First-principles data

CrFe4 (Fmmm), (001) surface; RPBE; adsorption energy of O by RPBE: -0.58 eV; adsorption energy of C by RPBE: 1.49 eV; adsorption energy of C less that of O by RPBE: 2.074 eV
WTa3Ti2 (P-1, triclinic); r2SCAN meta-GGA; volume: 17.3 Å³ per atom
InNaSe2 (10-14) surface (R-3m, rhombohedral); r²SCAN+rVV10; surface energy: 0.39 J/m²
Sn2NaS3 (105) surface (Immm, orthorhombic); RPBE; work function: 4.41 eV
MgZnTe2 (P-4m2), (112) surface; the study of adsorption in HSE06 (starting from r²SCAN+rVV10's structures); adsorption energy of CO by HSE06: -0.36 eV
SnCaSe2 (R-3m, rhombohedral); r²SCAN+rVV10; net magnetic moment: 0.00 μB per atom
L12 Pd3Sc; r2SCAN meta-GGA; volume: 15.7 Å³ per atom [observed: volume 15.63 Å³/atom (diffraction)]
cubic TaSrO3, sulfur interstitial defect (S_{i}); r2SCAN meta-GGA; change of the cell's net moment with one S atom added: 0.00 μB
pyrite-type platinum diarsenide; r²SCANh; calculated band gap: 0.76 eV [observed: band gap 0.55 eV]
FeRu3O8 (Immm); r2SCAN meta-GGA; density: 6.45 g/cm³; cohesive energy: 5.12 eV/atom; states at Fermi level: 0.204 per eV per atom
cubic SrZrO3 (Pm-3m), (110) surface; r2SCAN meta-GGA; surface energy: 1.17 J/m²
Bi4CdLa2 (P-4m2, tetragonal); r²SCAN+rVV10; mean energy of a set of vacancies: 1.43 eV